crystal, space group, case, functional, remark, result, experimental value
Sr2GeTe3, P-3m1, -, DFT-PBEsol, -, ρ 5.350 g/cm³; mean distance to the closest neighbouring atom 3.175 angstrom; a-axis lattice constant 4.504 angstrom; cell parameter along the c axis 22.28 angstrom; mean distance d_avg of the 6 nearest atoms from the Sr site 3.273 angstrom, -
Li2AuP, "P63/mmc, no. 194", "under biaxial strain of +2.4% in the (0001) plane, other dimensions fixed", DFT-PBEsol, -, lowest optical phonon frequency at Γ (imaginary shown as negative) 32.01 cm^-1, -
GaAlO3, R3, -, DFT-PBEsol, -, volume per atom 9.6 A^3/atom, -
MgCuO2, Amm2, -, DFT (LDA), -, total magnetic moment per atom 0.04 μB/atom, -
InAlSb2, "P-4m2, no. 115", pressurized to 2 GPa, DFT-PBEsol, -, lowest optical phonon frequency at Γ (imaginary shown as negative) 39.89 cm^-1, -
AgGaSeTe, "Cm, no. 8", -, rev-vdW-DF2, -, volume per atom 23.1 A^3/atom, -
Li2CeAs2, "P-3m1, no. 164", -, DFT-PBE, -, a-axis lattice constant 4.276 angstrom; cell parameter along the c axis 6.844 angstrom; ρ 4.656 g/cm³; mean distance to the closest neighbouring atom 2.713 angstrom, -
HfNiGe2, "Pmc21, no. 26", "biaxial ε∥ = +0.5%, (001) plane", DFT-PBE, -, "electronic DOS in a window of about ±0.2 eV centered on the Fermi energy 0.557 states/eV per atom; energy difference ΔE with respect to the unstrained lattice 0.441 meV per atom; average in-plane normal stress (+ tensile, − compressive) 0.799 GPa", -
Ga2PAs, "Pmm2, no. 25", -, DFT (LDA), -, energy per atom referenced to the Pm-ordered phase with 56% unlike pairs 2.027 meV per atom, -
cubic SrTiO3, Pm-3m, -, DFT-PBEsol, without LO-TO splitting, ω_max(Γ) 533 cm^-1, "highest zone-centre phonon 546 cm⁻¹ (cubic perovskite, earlier experimental reports)"
silicon dioxide, "P6222, no. 180", "biaxial ε∥ = +3%, (0001) plane", DFT-PBEsol, doubtful, hole effective mass (harmonic mean over directions) 2.508 m_0, -
GaAl3N4, P-43m, -, DFT (r2SCAN), -, volume per atom 10.7 A^3/atom, -
spinel CuNi2S4, -, -, DFT-PBE, -, electronic DOS in a window of about ±0.4 eV centered on the Fermi energy 0.598 states/eV per atom, -
matlockite-type bismuth chloride oxide, -, -, DFT (LDA), -, calculated bandgap energy 2.49 eV, "band gap 3.46 eV (matlockite (PbFCl type), single crystal, indirect)"
Hf3Sn3N8, "R-3m, no. 166", -, DFT (r2SCAN), -, calculated Eg^dir 2.382 eV, -
VNF, "Cmmm, no. 65", -, r2SCAN+D3(BJ), not the ground state, calculated bandgap energy 0.00 eV, -